Calculated properties

* Tl2SnAs2S6 [P-3]: HSE06 calculated band gap 1.67 eV; vs experimental value: optical gap = 1.68 eV (at an unstated temperature, by diffuse reflectance)
* V2O3F [Imma]: r2SCAN+U shifted to the HSE06 gap refractive index at long wavelengths 2.52, electronic permittivity 6.33, refractive index at 589 nm 3.21, birefringence at long wavelengths 0.324, birefringence at 589 nm 0.399, onset of direct absorption at 1 per μm 1.92 eV
* HgIn2PaI6 [R3]: r2SCAN+rVV10 site moments (Pa) 1.04 μB
* Ca3P2F [C2/c]: r2SCAN volume 22.3 Å³/atom